Computed values

GGA-PBEsol run on LaPbAlTiO6 in F-43m, no. 216, +3% uniaxial strain along [001] finished: strain energy per atom = 6.726 meV atom⁻¹, uniaxial normal stress (compression negative) = 6.273 GPa
r²SCAN run on CdSnO3 in Pnma (remark: doubtful: it includes the strain energy of another functional's geometry) finished: relative total energy (Cm phase taken as zero) = -123.8 meV atom⁻¹
PET-MAD-S 1.6 (machine-learned potential) run on PbSiGe2 in P-4m2, no. 115, +4.5% shear strain between [100] and [001] finished: strain energy per atom = 6.176 meV atom⁻¹, shearing stress = 1.655 GPa
SevenNet-l3i5 (machine-learned potential) run on Hf2Zr3CN4 in R-3m finished: average volume per atom = 12.2 Å^3/atom
r2SCAN+D3(BJ) run on As2Te3, sheet, +1.6% biaxial strain in its plane finished: theoretical E_g^dir = 0.928 eV
GGA-PBE run on NbTe4 in P4/mcc, no. 124 finished: Hill shear modulus = 20.39 GPa, Hill-averaged Young's modulus = 50.77 GPa, C11 = 73.56 GPa, C12 = 14.80 GPa, C13 = 10.96 GPa, C33 = 78.04 GPa
GGA-PBEsol run on Sc2GaAlO6 in R3, no. 146 finished: average volume per atom = 10.3 Å^3/atom
PET-OMAD-S (machine-learned potential) run on Zn2SSe in P-4m2, no. 115 finished: average volume per atom = 20.7 Å^3/atom
r²SCAN run on YSc2In2N5 in Immm, no. 71 (remark: doubtful) finished: hole effective mass (harmonic mean over directions) = 0.494 m_0
GGA-PBEsol run on Ga2AlAs3 in R3 (remark: doubtful: it includes the strain energy of another functional's geometry) finished: ΔH_f = -0.34 eV/atom
LDA run on BaSrHf2O6 in P4/mmm, no. 123 finished: ρ_calc = 8.177 g cm⁻³, lattice constant a = 4.098 Å, average Hf-site bond length (6 nearest neighbors) = 2.049 Å
r2SCAN+SOC run on CdZnTe2 in P3m1, at 6 GPa finished: hole effective mass (harmonic mean over directions) = 0.239 m_0
GGA-PBEsol run on zinc-blende ZnSe in F-43m, no. 216, +2% biaxial strain in the (001) plane, other dimensions held (remark: without LO-TO splitting) finished: top zone-centre optical mode = 195 cm^-1; vs measured: unstrained ZnSe (zincblende, F-43m): highest zone-centre phonon = 207 cm⁻¹ (Raman scattering)
GFN1-xTB (tight binding) run on In2AlP3 in P3m1, +2% biaxial strain in the (11-20) plane, other dimensions held finished: strain energy per atom = 9.237 meV atom⁻¹, average in-plane normal stress (+ tensile, − compressive) = 2.889 GPa
WC run on GaYO3 in P3m1 finished: electron band mass = 0.27 m_0
optB88-vdW run on AuCuSn8 in C222, -0.5% biaxial strain in the (001) plane finished: D(E) averaged from about 0.2 eV below to about 0.2 eV above E_F = 0.454 states/eV per atom, strain energy per atom = 0.401 meV atom⁻¹, average in-plane normal stress (+ tensile, − compressive) = -0.481 GPa
GGA-PBE run on TlGaBi2 in P4/mmm, no. 123, -1.6% uniaxial strain along [100] (remark: doubtful) finished: mean magnitude of the group velocity on the Fermi surface = 6.088 10⁵ m/s, strain energy per atom = 0.515 meV atom⁻¹
PET-OMAD-S (machine-learned potential) run on rhombohedral LiNbO3 in R3c, no. 161, -1.5% uniaxial strain along [11-20] (remark: without LO-TO splitting) finished: top zone-centre optical mode = 866 cm^-1; vs measured: unstrained LiNbO3 (R-3): highest zone-centre phonon = 738 cm⁻¹ (powder, Raman scattering)
rev-vdW-DF2 run on InGaSe2 in P3m1, no. 156 finished: average volume per atom = 27.3 Å^3/atom
PET-OMat-S (machine-learned potential) run on Sn2PbSi5 in Cmm2, no. 35, -2% biaxial strain in the (001) plane finished: average volume per atom = 25.7 Å^3/atom
PET-OMAD-S (machine-learned potential) run on WMo3N4 in P-6m2, no. 187 (remark: without LO-TO splitting) finished: top zone-centre optical mode = 639 cm^-1
BLYP run on KCu3O2 in R-3m, no. 166, at 2.5 GPa finished: theoretical band-gap energy = 1.46 eV
SevenNet-l3i5 (machine-learned potential) run on B2 ScRu, +3% uniaxial strain along [110], other dimensions held finished: strain energy per atom = 8.430 meV atom⁻¹, uniaxial normal stress (compression negative) = 5.218 GPa
GFN1-xTB (tight binding) run on TaSi4C5 in P3m1, no. 156 finished: bulk modulus B = 184 GPa
HSEsol run on In2Al3As5 in R3m, no. 160, +3% biaxial strain in the (0001) plane finished: theoretical E_g^dir = 1.341 eV
r²SCAN run on InGa5Te6, two-dimensional structure finished: theoretical band-gap energy = 1.75 eV
optB86b-vdW run on MgY2NiCu in Cmmm, no. 65 finished: average volume per atom = 20.5 Å^3/atom
GGA-PBEsol run on Hf2Zr2C3N in R-3m, no. 166, -1% biaxial strain in the (0001) plane finished: theoretical band-gap energy = 0.00 eV
LDA run on TaSe2, two-dimensional structure finished: D(E) averaged from about 0.2 eV below to about 0.2 eV above E_F = 0.807 states/eV per atom
LDA run on HgZnS2 in P3m1, no. 156 finished: C13 = 68.94 GPa, C33 = 143.6 GPa, C44 = 5.37 GPa
HSE run on La2YAlO6 in P4/mmm, no. 123 finished: theoretical E_g^dir = 3.301 eV
LDA run on Na2In2GeS6 in Cc, no. 9, +2.25% uniaxial strain along [100] finished: theoretical band-gap energy = 1.99 eV; vs measured: unstrained Na2In2GeS6 (Cc): band gap = 3.17 eV (powder, 298 K, UV-vis diffuse reflectance)